First-principles data

formula; space group; case; lab value; functional; remark; result
Cd2Hg2S3Se; P3m1; -; -; PET-OMat-S (machine-learned potential); -; volume 28 Å³ per atom
La3Si2; P4/mbm; -; -; r2SCAN; -; volume 28 Å³ per atom
Sn3V2O8; -; freestanding sheet, biaxial in-plane strain ε = +2.4%; -; revPBE; -; theoretical band gap 2.4 eV
InBN2; P3m1; -; -; PBEsol; without LO-TO splitting; top optical phonon 1135 cm⁻¹
GeSi2N4; Imma; -; -; LDA; -; theoretical smallest direct gap 1.779 eV
MnCo7; P4/mmm; -; -; PET-OMat-S (machine-learned potential); -; "shear modulus (Hill average) 81.52 GPa; Young's modulus (Hill average) 199.0 GPa; elastic constant C11 179.7 GPa; elastic constant C12 97.53 GPa; elastic constant C13 85.06 GPa; elastic constant C33 175.1 GPa"
zinc metasilicate (ZnSiO3); R3c; -; ZnSiO3 (phase not stated): formation enthalpy = -1260 kJ/mol (298 K); PBEsol; -; energy of formation -2.2 eV per atom
Zn3VN3; P63/mmc; -; -; WC; -; volume 12 Å³ per atom
SrIBr; P4/nmm; -; SrIBr (Pnma): optical gap = 5.7 eV (78 K); HSE06+D3(BJ); -; theoretical band gap 4.1 eV
HfZrTi2Se8; Pm; -; -; MACE-MPA-0+D3(BJ) (machine-learned potential); -; lowest optical phonon at the zone centre (negative if imaginary) 61.62 cm⁻¹
Nb2Si3C5; R3m; at 2 GPa; -; PBEsol; -; "lattice constant a 3.155 Å; lattice constant c 40.45 Å; density 4.715 g/cm³; mean distance to the nearest neighbour 1.940 Å; shortest distance from Si to its first shell of neighbours 1.891 Å; longest distance from Si to its first shell of neighbours 1.919 Å"
Pb4CI4; I4/mmm; -; -; PET-MAD-S 1.6 (machine-learned potential); -; "shear modulus (Hill average) 9.05 GPa; Young's modulus (Hill average) 24.94 GPa; elastic constant C11 47.68 GPa; elastic constant C12 22.94 GPa; elastic constant C13 29.20 GPa; elastic constant C33 46.95 GPa"
PbV2O6; C2/m; +1.5% biaxial strain in the (001) plane, other dimensions held; -; rev-vdW-DF2; -; "energy relative to the unstrained cell 2.573 meV/atom; mean in-plane stress, positive in tension 2.221 GPa"
CSi5N8; I-4; -1% uniaxial strain along [001]; -; HSE06@PBE; -; theoretical band gap 3.7 eV
HfZrSe2Te2; P2/m; -1.2% uniaxial deformation along [001]; -; r2SCAN+D3(BJ); -; "density of states within about 0.2 eV of the Fermi level 0.084 states/eV per atom; energy relative to the unstrained cell 1.224 meV/atom; uniaxial stress, positive in tension -1.134 GPa"
Ce3Tl; Pm-3m; -; -; r2SCAN; doubtful; volume 29 Å³ per atom
GeSi3O8; C2; -0.8% uniaxial strain along [010]; -; PBEsol; -; volume 14 Å³ per atom
ordered Sn0.5Ge0.5O2; R-3m; -; -; r2SCAN; -; mean electron mass 0.33 electron masses
Sr2ZrSnO6; P4/mmm; at 6 GPa; -; PBE0@PBE; -; theoretical smallest direct gap 6.726 eV
rocksalt cesium chloride; Fm-3m; under 1.5 GPa pressure; CsCl (Fm-3m) at ambient pressure: volume = 43.24 Å³/atom (diffraction); LDA; -; volume 36 Å³ per atom
Ca2Pb3Ga3; P-4m2; -; -; PET-MAD-S 1.6 (machine-learned potential); -; elastic constant C44 13.48 GPa
Mn3FeGe4; R3; -; -; MACE-MPA-0 (machine-learned potential); without LO-TO splitting; top optical phonon 249 cm⁻¹
Cd3Ga2SnO8; Cm; -1% biaxial strain parallel to (100); -; PBE; -; "energy relative to the unstrained cell 1.721 meV/atom; mean in-plane stress, positive in tension -1.918 GPa"
ordered ReS0.5Se1.5; -; freestanding sheet; -; PBEsol; doubtful: the cells may differ in a second way, such as a distortion that only some of them made, so their differences needn't come from the stated change; "density of states within about 0.2 eV of the Fermi level 0.228 states/eV per atom; mean in-plane Young's modulus of the sheet 117.2 N/m"
CaSrSn2O6; Fm-3m; -; -; PBEsol; -; volume 13 Å³ per atom
BaPbTi2O6; Pmm2; -2% uniaxial deformation along [001]; -; PBEsol; -; volume 12 Å³ per atom
indium monosulfide (InS); -; freestanding sheet, uniaxial strain εyy = +0.8%, y in-plane and ⊥ shortest lattice vector; -; PBEsol+D3(BJ); -; mean electron mass 0.23 electron masses
InAlPAs; P3m1; +1% biaxial strain in the (0001) plane; -; SevenNet-0+D3(BJ) (machine-learned potential); without LO-TO splitting; top optical phonon 398 cm⁻¹
KHF2; I4/mcm; +1.5% uniaxial strain along [100]; unstrained KHF2 (I4/mcm): refractive index = 1.354 (single crystal, at 589 nm, in the basal plane); LDA; -; "lowest optical phonon at the zone centre (negative if imaginary) 101.5 cm⁻¹; mean electronic relative permittivity 2.023; long-wavelength refractive index (mean over directions) 1.423"
ordered Si0.5Ge0.25Sn0.25; Cm; -; -; MACE-MPA-0 (machine-learned potential); -; volume 24 Å³ per atom
Sn; P6/mmm; -; Sn (I41/amd): Poisson's ratio = 0.36, longitudinal speed of sound = 3320 m/s (298 K, rolled), transverse speed of sound = 1670 m/s, or 1.67 km/s (298 K, rolled); PBEsol; -; "elastic constant C13 12.09 GPa; elastic constant C33 146.7 GPa; elastic constant C44 20.64 GPa; Poisson's ratio (Hill average) 0.318; longitudinal speed of sound in a polycrystal 3.448 km/s; transverse speed of sound in a polycrystal 1.782 km/s"
ordered GeS0.5Se1.5; P-3m1; fixed Hf2SSe3 cell; -; PBE+D3(BJ); -; theoretical band gap 0.0 eV